Calculated properties

formula, symmetry, case, functional, remark, volume [Å³ per atom], experiment
beta-cristobalite SiO2, I-42d, -, non-SCC DFTB (tight binding), -, 14.1, SiO2 (P3221): volume 12.56 Å³/atom (diffraction)
Sr2IrPtC2, Pmmm, -, r²SCAN, -, 19.9, -
K3Cu3As2, R-3m, -, r²SCAN, -, 24.4, -
HfIr2Cu, P4/mmm, -, rev-vdW-DF2, -, 15.0, -
IrTeS2, C2/m, -, HSE06, -, 21.2, -
ordered SrRu2Si0.5Ge1.5, Amm2, -, HISS, -, 18.8, -
SnCdS2, C2, -, TM, doubtful: it relaxed to a cell whose proportions differ from the given one's by over 8%, 22.0, -
Hf2GaSb3, P-4m2, at 1.5 GPa, HISS, -, 21.5, -
ordered MgSe0.5Te0.5, R3m, -, WC, -, 30.3, -
RbHgScF6, P312, +1.2% uniaxial deformation along [11-20], PET-OMat-S+D3(BJ) (machine-learned potential), -, 19.3, -
Al2Se3, R-3c, -, PET-OMat-S (machine-learned potential), -, 21.1, Al2Se3 (Cc): volume 24.63 Å³/atom (diffraction)
NaLiAgAs, F-43m, -, PBEsol, -, 17.2, -
ordered CaMgSi1.5Ge1.5, Pm, -, PBEsol, -, 22.8, -
HfZr2CN2, Imm2, -, TM, -, 12.1, -
In3NbS4, I-43m, -, r2SCAN+rVV10, -, 26.7, -
Zr3Pt3Ge2C, I-4m2, -, r2SCAN+rVV10, -, 18.5, -
MgCd3S2Te2, Fmm2, -, PBEsol, -, 28.7, -
trigonal BaSi2, -, (0001) in-plane biaxial strain of +1.5%, PET-OMAD-S (machine-learned potential), -, 24.9, unstrained BaSi2 (P-3m1): volume 25.20 Å³/atom (diffraction)
SmBi2O4Cl, P4/mmm, -, PBEsol+D3(BJ)+U, doubtful: the cell isn't fully relaxed, 16.2, volume 16.90 Å³/atom (diffraction)
TiNiGa, P-62m, (10-10) in-plane biaxial strain of +0.5%, r2SCAN+SOC, -, 13.7, unstrained TiNiGa (P-62m): volume 14.08 Å³/atom (diffraction)
ordered Hf0.5Zr1.5Pt, P4mm, -, PET-OMat-S (machine-learned potential), -, 19.9, -
ordered Sn0.25Si0.25Ge0.5, P-4m2, -, GFN1-xTB (tight binding), -, 25.2, -
MgZn2O3, I4/mmm, (001) in-plane biaxial strain of +0.75%, r²SCAN, -, 9.7, -
Ti2InAlC, P4/mmm, -, rMS-RPBEl, -, 15.0, -
modified-fluorite RuO2, -, -, PET-OMAD-S (machine-learned potential), -, 9.3, RuO2 (P42/mnm): volume 10.46 Å³/atom (diffraction)
Ni3CuAl2, P3m1, -, r²SCAN, -, 12.0, -
YLuPAsO8, I-4m2, -, PBEsol, -, 12.2, -
ordered Cd0.5Zn0.5S, Cm, -, r²SCAN, -, 22.3, -
Hf2TaN, Cmmm, -, HSE06, -, 16.2, -
ordered CdS0.75Te0.25, Cm, -0.5% uniaxial deformation along [100], r²SCAN, -, 27.6, -
CdGa4Sb4Se, R3m, -, r²SCAN, -, 28.9, -
CdSiN2, I-42d, (001) in-plane biaxial strain of -1.2%, optB88-vdW, -, 12.0, -